Simulation summary

According to r2SCAN, Nb2O5 (Pmmn) (+0.75% biaxial strain in the (010) plane) has a calculated lowest direct band-gap energy E_dir of 3.422 eV. Experimentally, unstrained Nb2O5 (orthorhombic, Pbam) has a band gap of 3.5 eV.
According to rSCAN, Ga2Pt (P4/mmm) (remark: doubtful: it includes the strain energy of another functional's geometry) has a ΔE_f of -0.32 eV/atom.
According to PBEsol, Mo3TaS8 (P-6m2, #187) (cell parameters taken from Mo3VS8) (remark: doubtful) has a mean density of states in a window of roughly ±0.4 eV centred on E_F of 0.174 states/eV per atom.
At the GFN1-xTB (tight binding) level, ZrSe2 (P-3m1) (remark: doubtful: it relaxed to a cell whose proportions differ from the given one's by over 8%; without LO-TO splitting) shows a top zone-centre optical mode of 188 cm-1.
According to r2SCAN+rVV10, SnGeSbGaS5 (P3m1, #156) (remark: doubtful) has a calculated band-gap energy of 0.33 eV.
At the RPBE level, hexagonal silver nickel oxide (P6_3/mmc, #194) shows a mean density of states in a window of roughly ±0.2 eV centred on E_F of 0.495 states/eV per atom, a spin polarization near E_F of 84.38 % and a highest spin moment of any atom of 0.785 μB. Experiment gives AgNiO2 (2H hexagonal, charge-ordered sqrt3 x sqrt3 cell, P6322) an ordered moment of 1.522 μB (for Ni, 4 K, neutron powder diffraction).
According to r2SCAN, Sr2OCl2 (Cmmm) (remark: doubtful) has a calculated band-gap energy of 3.88 eV.
At the PET-OMAD-S (machine-learned potential) level, Ti2Ge2SeS (P4mm, #99) shows a lowest Γ-point phonon frequency excluding acoustic modes (imaginary reported as negative) of 111.3 cm-1.
At the PBE+D3(BJ) level, RbPb2I5 (I4/mcm, #140) ((110) biaxial strain, ε = +2.25%) shows a calculated lowest direct band-gap energy E_dir of 1.946 eV.
At the PBEsol level, antifluorite dilithium telluride (external pressure of 1.5 GPa) shows a volume per atom of 21.1 Å³/atom. Experiment gives Li2Te (Fm-3m) at ambient pressure a volume of 22.93 Å³/atom (diffraction).
According to PBE, TiIrGe2 (Pmn2_1, #31) has a volume per atom of 16.5 Å³/atom.
According to PBE+U, Zn2Ta2CrO8 (C2/c, #15) has a highest spin moment of any atom of 3.710 μB.
According to MACE-MPA-0+D3(BJ) (machine-learned potential), B20 RuGe ((001) biaxial strain, ε = -0.75%) (remark: without LO-TO splitting) has a top zone-centre optical mode of 294 cm-1.
According to WC, 4H diamond (C) (P63/mmc) has a Voigt–Reuss–Hill shear modulus of 526.2 GPa, an isotropic Young's modulus in the Voigt–Reuss–Hill (VRH) scheme of 1132 GPa, an elastic stiffness constant C11 of 1185 GPa, an elastic stiffness constant C12 of 105.6 GPa and an elastic stiffness constant C13 of 39.91 GPa. Experimentally, C (diamond, Fd-3m) has a shear modulus of 535.7 GPa (isotropic polycrystal average) and a Young's modulus of 1000 GPa.
According to LDA, titanium(III) nitride (P6_3/mmc, #194) has a mass density of 5.645 g/cm^3, a mean distance to the closest neighbouring atom of 2.090 Å, a lattice constant a of 2.890 Å, a c of 5.031 Å and a mean bond length between the Ti site and its 6 nearest neighbours of 2.090 Å. Experiment gives TiN (cubic, Fm-3m) a density of 5.4 g/cm³ (293 K).
According to PBE, AlN (F-43m) (+2.4% uniaxial strain along [111], other dimensions held) has a total energy per atom referenced to zero strain of 7.969 meV atom⁻¹ and a uniaxial tensile stress (negative in compression) of 9.881 GPa.
According to HSE06@PBE, Ca2BiNbO6 (Pmm2, #25) has a calculated lowest direct band-gap energy E_dir of 3.138 eV.
At the HSE06 level, cubic ZrO2 (Fm-3m) (at 8 GPa) shows a calculated lowest direct band-gap energy E_dir of 5.640 eV. Experimentally, ZrO2 (monoclinic, P21/c) at ambient pressure has a smallest direct gap of 5.3 eV (electron energy loss spectroscopy).
At the PBEsol level, HfSi4C5 (P3m1) shows a lattice constant a of 3.152 Å, a c of 13.19 Å, a mass density of 5.134 g/cm^3 and a mean distance to the closest neighbouring atom of 1.916 Å.
According to PBE, Li2CoCl4 (Cmmm, #65) ((001) biaxial strain, ε = -3%) has a longest Co–X distance (X = first-shell neighbor) of 2.462 Å and a relative change in the (001) interplanar spacing of 1.435 %.
According to SevenNet-0 (machine-learned potential), Mo2Co (Fm-3m) (at 6 GPa) has a volume per atom of 15.2 Å³/atom.
According to PBE, GeIn2S2Te2 (I-4m2, #119) has a mean density of states in a window of roughly ±0.2 eV centred on E_F of 0.253 states/eV per atom.
At the PET-OMat-S (machine-learned potential) level, MnFe3Ge8 (C222, #21) (remark: without LO-TO splitting) shows a top zone-centre optical mode of 302 cm-1.
At the PBE level, Mo2TiCrN4 (P2/m, #10) shows a volume per atom of 9.7 Å³/atom.